Computed values

Within TASK, rock-salt InP (-1% biaxial strain parallel to (110)) is found to have a DOS within ~0.2 eV of EF of 0.464 states/eV per atom and a mean Fermi velocity ⟨vF⟩ of 7.082 10⁵ m/s.
Within HSE06, Mg3Hf4Zr2 intermetallic (P-1) (at a pressure of 4 GPa) is found to have a DOS within ~0.2 eV of EF of 0.380 states/eV per atom.
the yttrium scandium carbide YSc3C2 (R-3m) was studied in PBEsol, where its calculated E_gap equals 0.00 eV.
Ca3SeC3 (Cmmm) (under uniaxial strain of +1.5% in the [010] direction) was studied in HSE06 (remark: without LO-TO splitting), where its highest phonon wavenumber at q = 0 (without LO–TO splitting) equals 1667 1/cm.
Within rVV10, SrI2 (R-3m) is found to have a cell volume per atom of 45.1 A^3/atom. When SrI2 (Pbca) is measured, the volume is 41.18 Å³/atom (diffraction).
the vanadium silicide V3Si (P4/mmm) was studied in PET-OMat-S (machine-learned potential), where its E_form equals -0.33 eV per atom. In experiments on V3Si (cubic, Pm-3n), the formation enthalpy is -154.9 kJ/mol.
the potassium cadmium tin sulfide K2CdSnS4 (I-42m) was studied in LDA, where its cell volume per atom equals 23.5 A^3/atom.
Within rigid-ion Morse (force field), B8 BaO (-2% biaxial strain parallel to (11-20)) is found to have an energy difference ΔE with respect to the unstrained lattice of 5.033 meV/atom and a mean biaxial stress (tension positive) of -1.906 GPa.
the rhodium bromide RhBr3 (C2/m) (at a pressure of 1 GPa) was studied in HSE06+D3, where its cell volume per atom equals 25.4 A^3/atom.
Within LDA, black P (Cmce) (under +3% shear between [100] and [001]) (remark: without LO-TO splitting) is found to have a highest phonon wavenumber at q = 0 (without LO–TO splitting) of 467 1/cm. When unstrained P (orthorhombic A17 black phosphorus, Cmce) is measured, the highest zone-centre phonon is 467 cm⁻¹ (Raman).
In3AlN3P (P3m1) was studied in r²SCAN, where its cell volume per atom equals 16.6 A^3/atom.
Within PBEsol+DMFT, Zr3PtRh2Zn3 (P-62m) (on the lattice of Zr3PtNi2Zn3) is found to have a calculated E_gap of 0.00 eV.
Within SOGGA11-X, the strontium palladium fluoride SrPdF6 (R-3m) is found to have a calculated E_gap of 6.79 eV.
Within SevenNet-0 (machine-learned potential), TiTaAl2 intermetallic (Cmmm) is found to have a G_Hill of 26.58 GPa, a VRH Young's modulus of 75.23 GPa, a ν_VRH of 0.415, a longitudinal sound velocity vl (polycrystalline) of 5.074 km/s, a vt (polycrystal) of 1.932 km/s and an elastic Debye temperature θD of 256.4 K.
ordered Mg0.5Zn0.5O (C2/m) was studied in r²SCAN, where its cell volume per atom equals 9.5 A^3/atom.
MoNi2 intermetallic (Immm) (at the lattice parameters of MoPt2) was studied in r²SCAN, where its softest optical mode frequency at q = 0 (negative if unstable) equals 91.90 1/cm.
Al2Ir intermetallic (C2/m) was studied in PBEsol (remark: without LO-TO splitting), where its highest phonon wavenumber at q = 0 (without LO–TO splitting) equals 419 1/cm.
Within r²SCAN, Sn2CGe (P3m1) is found to have a cell volume per atom of 22.0 A^3/atom.
Within PBEsol, LaRu3B2 (P6/mmm) is found to have a DOS within ~0.2 eV of EF of 0.659 states/eV per atom, an orientationally averaged unscreened plasma frequency of 4.550 eV, an ωp (basal plane) of 4.191 eV, an intraband plasma energy for polarisation parallel to the c axis of 5.196 eV, an orientation-averaged ρλ product of 10.58 10⁻¹⁶ Ω m² and an in-plane ρλ product of 11.80 10⁻¹⁶ Ω m².
Within CAM-B3LYP, wurtzite BAs (P63mc) (-1.5% uniaxial strain along [0001]) is found to have a calculated min. direct gap of 5.802 eV. Measurements on unstrained BAs (F-43m) find a smallest direct gap of 4.12 eV (298 K, ellipsometry).
MgCd4S2Se3 (Imm2) (+1.5% biaxial strain in the (001) plane) was studied in r²SCAN (remark: without LO-TO splitting), where its highest phonon wavenumber at q = 0 (without LO–TO splitting) equals 322 1/cm.
Within OFR2, LiLuNiSn intermetallic (F-43m) (-1% biaxial strain parallel to (001)) is found to have an energy difference ΔE with respect to the unstrained lattice of 2.108 meV/atom and a mean biaxial stress (tension positive) of -1.978 GPa.
Zn2Hg2SSeTe2 (Fmm2) was studied in PBEsol, where its G_Hill equals 18.70 GPa, its VRH Young's modulus equals 50.19 GPa, its highest zone-center phonon frequency of the computed cell equals 261.9 1/cm, its mixing energy relative to Hg4SSeTe2 and Zn4SSeTe2 in the I-42m structure equals 13.05 meV/atom, its ν_VRH equals 0.342 and its longitudinal sound velocity vl (polycrystalline) equals 3.371 km/s.
the potassium strontium phosphide KSrP (F-43m) was studied in LDA, where its G_Hill equals 15.52 GPa, its VRH Young's modulus equals 40.15 GPa, its second-order elastic constant C11 equals 60.65 GPa, its second-order elastic constant C12 equals 18.25 GPa and its second-order elastic constant C44 equals 12.58 GPa.